DFT results

| compound | symmetry | case | method | remark | result | expt. |
|---|---|---|---|---|---|---|
| orthorhombic osmium diantimonide (OsSb2) | No. 58 | +2% uniaxial strain along [100] | optB88-vdW | - | lowest optical phonon at the zone centre (negative if imaginary) 89.06 cm⁻¹ | - |
| hexagonal-diamond germanium | No. 194 | at 1.5 GPa | GFN1-xTB (tight binding) | - | volume 23.9 Å³ per atom | Ge (Fd-3m) at ambient pressure: volume 22.63 Å³/atom (diffraction) |
| KInSn | F-43m | - | PBE | - | bulk modulus 22 GPa | - |
| C | Fd-3m | +1.5% biaxial strain in the (111) plane | PBE | - | lowest optical phonon at the zone centre (negative if imaginary) 1240 cm⁻¹; mean electronic relative permittivity 5.910; long-wavelength refractive index (mean over directions) 2.431; birefringence (extraordinary less ordinary index) -0.041 | unstrained C (diamond, Fd-3m): electronic permittivity 5.66 (square of optical refractive index), refractive index 2.4 (293 K); unstrained C (graphite, P63/mmc): size of the birefringence 0.5 (single crystal) |
| orthorhombic TiW | No. 65 | +2% biaxial strain in the (001) plane, other dimensions held | EAM (force field) | without LO-TO splitting | top optical phonon 268 cm⁻¹ | - |
| h-boron nitride | - | +2.4% uniaxial strain along [1-100] | rev-vdW-DF2 | - | lattice constant a 2.552 Å; lattice constant c 6.555 Å; density 2.262 g/cm³; mean distance to the nearest neighbour 1.456 Å; shortest distance from B to its first shell of neighbours 1.456 Å; longest distance from B to its first shell of neighbours 1.477 Å | unstrained BN (hexagonal, graphite type, P63/mmc): a = 2.51, c = 6.69 Å (298 K); unstrained BN (layered, graphite-like, P63/mmc): density 2.25 g/cm³ |
| Li8SnO6 | P63cm | - | r²SCAN | - | shear modulus (Hill average) 46.38 GPa; Young's modulus (Hill average) 115.6 GPa; elastic constant C11 132.5 GPa; elastic constant C12 56.16 GPa; elastic constant C13 44.07 GPa | - |
| orthorhombic ordered Ta0.25Nb0.75Bi | No. 25 | - | WC | - | volume 22.9 Å³ per atom | - |